[HSE] (NH4)2B4O7·2H2O (Fdd2): calculated band-gap energy = 6.4 eV
[r²SCAN] K3NiGe5 (R32): net magnetic moment μ = 0.0 μB/atom
[r2SCANh] CuAlPN3 (C222_1): E_f = -0.8 eV per atom
[r²SCAN] ZrCo3BeB (P6/mmm), no spin: rigidity modulus = 128 GPa, Young's modulus E = 321 GPa
[PBEsol+DMFT at 1200 K, paramagnetic] Ac2TcO4 (I4/mmm), double counting: following, kelvin: 1200: DMFT-calculated electronic gap of the paramagnet = 0.3 eV, largest screened local moment along one axis from paramagnetic DMFT = 2.6 Bohr magnetons, maximum instantaneous local moment along a single axis (DMFT) = 2.85 Bohr magnetons
[GGA-PBE] MnCo4Ga3 (Im-3m): average volume per atom = 12 Å³ per atom
[r2SCAN+U] CoAsO4 (I-4): average volume per atom = 17 Å³ per atom
[r2SCAN+U+rVV10] Fe2PtCl8 (C2/m): net magnetic moment μ = 0.0 μB/atom
[r2SCAN+rVV10] ZnAlSbTe (Pmc2_1): E_f = -0.4 eV per atom
[r2SCAN+U] RbCuCoF6 (Cc): calculated minimum direct band gap = 0.73 eV
[GGA-PBE] CsBaAsS4 (P2_1/m): E_f = -1.1 eV per atom
[r²SCAN] Gd2LuCoS6 (P2_1/c) (remark: the magnetic order is undecided): largest atom-resolved magnetic moment = 6.97 Bohr magnetons, μ_0M_s = 0.81 T, energy gain of the FM state over the most stable alternative spin configuration = 0.0 meV per magnetic atom
[r2SCAN+rVV10] Cs2VS3 (Cmcm) (remark: the magnetic order is undecided): net magnetic moment μ = 0.2 μB/atom
[r2SCAN+rVV10] Cs2HgMnCl6 (Fm-3m): E_f = -1.8 eV per atom
[r2SCAN+U+rVV10] Mn2SiO4 (Pnma): largest atom-resolved magnetic moment = 4.25 Bohr magnetons, μ_0M_s = 0.00 T, energy gain of the FM state over the most stable alternative spin configuration = -25 meV per magnetic atom; vs measured: ordered moment = 5 μB (orthorhombic, for Mn, 4.2 K)
[r2SCAN+rVV10] K3InBr4 (R3m): average volume per atom = 35 Å³ per atom
[r2SCAN+U] Cs2NiPdF6 (R3m): E_f = -2.4 eV per atom
[r2SCAN+rVV10] LiClO4·H2O (P1): E_f = -0.8 eV per atom; vs measured: LiClO4(H2O) (phase not stated): formation enthalpy = -697.1 kJ/mol (298 K)
[r2SCAN+rVV10] La2YWN5 (Fmmm): average volume per atom = 15 Å³ per atom
[HSE] Tl2PbSb2O5 (Imm2): calculated minimum direct band gap = 2.41 eV
[r2SCAN+rVV10] PdRuF7 (P2_1): crystallographic density Dx = 4.59 g/cm³, cohesive energy of the solid = 3.67 eV per atom
[r2SCAN+rVV10] CaY2Te4 (R-3m): average volume per atom = 34 Å³ per atom
[r2SCAN+U] Ra2Fe2O5 (I4/mmm): net magnetic moment μ = 0.0 μB/atom
[HSE] Sr2PdO3 (Immm): net magnetic moment μ = 0.0 μB/atom
[r2SCAN, on the structure from r2SCAN, of the electrons alone, at long wavelengths] Na3Ag2Cu(CN)6 (C2/m): r2SCAN refractive index = 1.725, birefringence calculated with r²SCAN = 0.109
[the learned potential PET-OMATPES, at its own relaxed structure and not DFT's] Ta3Cr3BP2 (P-62m): MLIP-optimized volume = 12.58 Å³ per atom, formation energy ΔEf predicted by a machine-learned interatomic potential (MLIP) for its own relaxed structure = -0.687 eV per atom, energy above the convex hull after relaxation with a machine-learned potential alone = 25 meV per atom
[r²SCAN] Cr2SeS2 (C2/c): crystallographic density Dx = 4.50 g/cm³, ΔE vs. competing phases = 10 meV per atom, cohesive energy of the solid = 4.05 eV per atom
[r²SCAN] CrCuGa (P63/mmc): largest atom-resolved magnetic moment = 3.32 Bohr magnetons, μ_0M_s = 0.00 T, Fermi-level spin polarization magnitude = 0.0 %, energy gain of the FM state over the most stable alternative spin configuration = -157 meV per magnetic atom
[r²SCAN] infinite-layer SrFeO2 (P4/mmm): largest atom-resolved magnetic moment = 3.30 Bohr magnetons, μ_0M_s = 0.00 T, energy gain of the FM state over the most stable alternative spin configuration = -141 meV per magnetic atom; vs measured: ordered moment = 3.6 μB (for Fe, 10 K, neutron powder diffraction)
[r2SCAN+rVV10] Cs2RbCl3 (Cmmm): crystallographic density Dx = 3.88 g/cm³, ΔE vs. competing phases = 7 meV per atom, cohesive energy of the solid = 3.37 eV per atom
[r²SCAN] Eu2RhSi3 (Pmm2): calculated band-gap energy = 0.0 eV
[r2SCAN+rVV10] half-Heusler NbRuSb: rigidity modulus = 74 GPa, Young's modulus E = 197 GPa